DFT results

With HSE06 hybrid DFT, we obtain for lanthanum at the barium position (LaBa) in YBaBSe4 in P2_1/m, No. 11 (1/8 substitution) a calculated maximum bandgap in the neighbourhood of the Fermi energy of 1.949 eV and a calculated ε(lowest unoccupied) − ε(highest occupied) of 0.000 eV.
Calculations on a neutral O vacancy (4-fold site) in NaO2Br in P21/c (32-atom cell) with DFT-LDA yield a calculated maximum bandgap in the neighbourhood of the Fermi energy of 1.561 eV and a calculated ε(lowest unoccupied) − ε(highest occupied) of 1.561 eV.
With DFT-LDA, we obtain for a neutral sulfur-site vacancy (VS) in TlSrSCl in R3m, No. 160 (28-atom simulation cell) a calculated maximum bandgap in the neighbourhood of the Fermi energy of 1.549 eV and a calculated ε(lowest unoccupied) − ε(highest occupied) of 0.810 eV.
Calculations on Ba2TeS4 in P21/m with HSE06 hybrid DFT yield a calculated maximum bandgap in the neighbourhood of the Fermi energy of 2.227 eV and a calculated ε(lowest unoccupied) − ε(highest occupied) of 2.227 eV.
Calculations on gold at the beryllium position (AuBe) in ZnBe3Te4 in P-43m, No. 215 (1/12 substitution) with HSE06 hybrid DFT yield a calculated maximum bandgap in the neighbourhood of the Fermi energy of 2.327 eV and a calculated ε(lowest unoccupied) − ε(highest occupied) of 0.000 eV.
With r2SCAN meta-GGA, we obtain for calcium at the strontium position (CaSr) (6-fold site) in tristrontium silicate in P4/ncc, No. 130 (1/12 substitution) a calculated maximum bandgap in the neighbourhood of the Fermi energy of 4.678 eV and a calculated ε(lowest unoccupied) − ε(highest occupied) of 4.678 eV.
Calculations on Hf substituting for La in LaLuO3 in Pnma (1 in 8) with WC yield a calculated maximum bandgap in the neighbourhood of the Fermi energy of 3.691 eV and a calculated ε(lowest unoccupied) − ε(highest occupied) of 0.000 eV. Experimentally, undoped LaLuO3 (perovskite, Pnma) has an optical gap of 5.6 eV.
With CAM-B3LYP, we obtain for Al4Ga4P7As in R3m, No. 160 a calculated maximum bandgap in the neighbourhood of the Fermi energy of 4.485 eV and a calculated ε(lowest unoccupied) − ε(highest occupied) of 4.485 eV.
With HISS, we obtain for lead at the barium position (PbBa) (site 2 of 3) in Hf4Ba5S13 in I4/mmm, No. 139 (1/10 substitution) a calculated maximum bandgap in the neighbourhood of the Fermi energy of 1.762 eV and a calculated ε(lowest unoccupied) − ε(highest occupied) of 1.762 eV.
Calculations on Sn2SrCs2Se4 in C2/m, No. 12 with DD-r2SCANH yield a calculated maximum bandgap in the neighbourhood of the Fermi energy of 1.707 eV and a calculated ε(lowest unoccupied) − ε(highest occupied) of 1.707 eV.
With HSE06 hybrid DFT, we obtain for Cd3SSe2 in P31m, No. 157 a calculated maximum bandgap in the neighbourhood of the Fermi energy of 1.690 eV and a calculated ε(lowest unoccupied) − ε(highest occupied) of 1.690 eV.
Calculations on K2H2AlOF5 in Cmcm, No. 63 with DD-r2SCANH yield a calculated maximum bandgap in the neighbourhood of the Fermi energy of 11.94 eV and a calculated ε(lowest unoccupied) − ε(highest occupied) of 11.94 eV.
Calculations on gallium at the indium position (GaIn) in chalcopyrite silver indium sulfide in I-42d, No. 122 (1/10 substitution) with DFT-LDA yield a calculated maximum bandgap in the neighbourhood of the Fermi energy of 0.279 eV and a calculated ε(lowest unoccupied) − ε(highest occupied) of 0.279 eV. In the lab, undoped AgInS2 (chalcopyrite, I-42d) shows a band gap of 1.87 eV (300 K).
With optB88-vdW, we obtain for phosphorus at the sulfur position (PS) (site 5 of 5) in Pb5Mg2S5Se2 in Cm, No. 8 (1/15 substitution) a calculated maximum bandgap in the neighbourhood of the Fermi energy of 0.341 eV and a calculated ε(lowest unoccupied) − ε(highest occupied) of 0.000 eV.
Calculations on Zn3CdS2Se2 in P-4m2, No. 115 with DD-r2SCANH yield a calculated maximum bandgap in the neighbourhood of the Fermi energy of 2.844 eV and a calculated ε(lowest unoccupied) − ε(highest occupied) of 2.844 eV.
Calculations on phosphorus at the sulfur position (PS) in SnHgAg2S2Te2 in C2, No. 5 (1/8 substitution) with HSE06 hybrid DFT yield a calculated maximum bandgap in the neighbourhood of the Fermi energy of 0.270 eV and a calculated ε(lowest unoccupied) − ε(highest occupied) of 0.000 eV.
Calculations on tin at the germanium position (SnGe) in ZrSr2GeO6 in Fm-3m, No. 225 (1/4 substitution) with r2SCAN0 yield a calculated maximum bandgap in the neighbourhood of the Fermi energy of 7.144 eV and a calculated ε(lowest unoccupied) − ε(highest occupied) of 7.144 eV.
Calculations on a neutral iodine-site vacancy (VI) (site 1 of 2) in CoI3 in C2/m, No. 12 (32-atom simulation cell) with DD-r2SCANH (remark: doubtful: the run may have ended in a false, metastable or unconverged electronic or spin state) yield a calculated maximum bandgap in the neighbourhood of the Fermi energy of 1.122 eV, a calculated ε(lowest unoccupied) − ε(highest occupied) of 1.122 eV and a maximum spin magnetic moment on a single atom of 1.676 Bohr magnetons.
With r2SCAN+D4, we obtain for tellurium at the iodine position (TeI) in LaFBrI in R3m, No. 160 (1/7 substitution) a calculated maximum bandgap in the neighbourhood of the Fermi energy of 2.364 eV and a calculated ε(lowest unoccupied) − ε(highest occupied) of 0.000 eV.
Calculations on Ruddlesden-Popper Zn2K3F7 with DD-PBE0 yield a calculated maximum bandgap in the neighbourhood of the Fermi energy of 9.724 eV and a calculated ε(lowest unoccupied) − ε(highest occupied) of 9.724 eV.
With r2SCAN meta-GGA, we obtain for scandium at the indium position (ScIn) in zinc blende indium phosphide (1/16 substitution) a calculated maximum bandgap in the neighbourhood of the Fermi energy of 1.319 eV and a calculated ε(lowest unoccupied) − ε(highest occupied) of 1.319 eV. When undoped InP (sphalerite, F-43m) is measured, the band gap is 1.3 eV.
With B1WC, we obtain for germanium at the carbon position (GeC) in trigonal silver fulminate (AgNCO) (1/6 substitution) a calculated maximum bandgap in the neighbourhood of the Fermi energy of 2.543 eV and a calculated ε(lowest unoccupied) − ε(highest occupied) of 2.543 eV.
With MS0, we obtain for GeAl2O4 in Ama2, No. 40 a calculated maximum bandgap in the neighbourhood of the Fermi energy of 4.574 eV and a calculated ε(lowest unoccupied) − ε(highest occupied) of 4.574 eV.
With r2SCAN+D3(BJ), we obtain for Ga5InPAs5 in Pm, No. 6 a calculated maximum bandgap in the neighbourhood of the Fermi energy of 0.993 eV and a calculated ε(lowest unoccupied) − ε(highest occupied) of 0.993 eV.
Calculations on SrBi2O6 in P-31m with r2SCAN+rVV10 yield a calculated maximum bandgap in the neighbourhood of the Fermi energy of 1.776 eV and a calculated ε(lowest unoccupied) − ε(highest occupied) of 1.776 eV. Experiment gives it an optical gap of 2.0 eV (diffuse reflectance).
With r2SCAN meta-GGA, we obtain for titanium at the niobium position (TiNb) in Nb2Cs5S4Cl9 in Immm, No. 71 (1/4 substitution) a calculated maximum bandgap in the neighbourhood of the Fermi energy of 0.914 eV and a calculated ε(lowest unoccupied) − ε(highest occupied) of 0.914 eV.
With HSE06+D3(BJ), we obtain for indium at the boron position (InB) (site 3 of 3) in AlBN2 in Imm2, No. 44 (x_In = 12.5%) a calculated maximum bandgap in the neighbourhood of the Fermi energy of 3.556 eV and a calculated ε(lowest unoccupied) − ε(highest occupied) of 3.556 eV.
Calculations on Se substituting for S (site 1 of 3) in hexagonal Ga2S3 in P61 (1 in 18) with HSE06 hybrid DFT yield a calculated maximum bandgap in the neighbourhood of the Fermi energy of 2.871 eV and a calculated ε(lowest unoccupied) − ε(highest occupied) of 2.871 eV. In the lab, undoped Ga2S3 (Cc) shows a band gap of 2.8 eV.
With HSE06 hybrid DFT, we obtain for a neutral B vacancy in Ga2Al3BN6 in R3 (48-atom cell) a calculated maximum bandgap in the neighbourhood of the Fermi energy of 2.747 eV, a calculated ε(lowest unoccupied) − ε(highest occupied) of 1.171 eV, a cell spin magnetic moment of 3 Bohr magnetons and a maximum spin magnetic moment on a single atom of 0.563 Bohr magnetons.
With r2SCAN+rVV10, we obtain for a Rb substitutional on K in trigonal KNaPH in P3m1 (substituted fraction x = 1/18) a calculated maximum bandgap in the neighbourhood of the Fermi energy of 1.549 eV and a calculated ε(lowest unoccupied) − ε(highest occupied) of 1.549 eV.
Calculations on germanium at the zinc position (GeZn) in cubic zinc peroxide (1/8 substitution) with DD-r2SCANH yield a calculated maximum bandgap in the neighbourhood of the Fermi energy of 4.580 eV and a calculated ε(lowest unoccupied) − ε(highest occupied) of 4.580 eV. Experiment gives ZnO2 (Pa-3) a band gap of 4.6 eV (nanostructure, optical absorption).
Calculations on antimony at the phosphorus position (SbP) in wurtzite-derived Mg2PN3 (1/12 substitution) with HSE06 hybrid DFT (remark: doubtful: the cell isn't fully relaxed) yield a calculated maximum bandgap in the neighbourhood of the Fermi energy of 4.568 eV and a calculated ε(lowest unoccupied) − ε(highest occupied) of 4.568 eV. When undoped Mg2PN3 (Cmc21) is measured, the band gap is 5.0 eV (powder, diffuse reflectance).